First-principles data

With r2SCAN, we obtain for Heusler Pd2HfAl a cohesive energy of 5.40 eV per atom. Calculations on V4O7 (P-1) with vdW-DF2 yield a magnetic moment of 0.5 μB/atom. With r2SCAN+D4, we obtain for tetradymite-type Sb2Te2Se a longitudinal speed of sound of 2.94 km/s, a transverse speed of sound of 1.74 km/s and a Debye temperature of 173 K. With PBEsol, we obtain for Cs2MgGe3Se8 (P2_12_12_1) a volume of 31 Å³/atom. As measured, it has a volume of 30.95 Å³/atom (293 K, diffraction).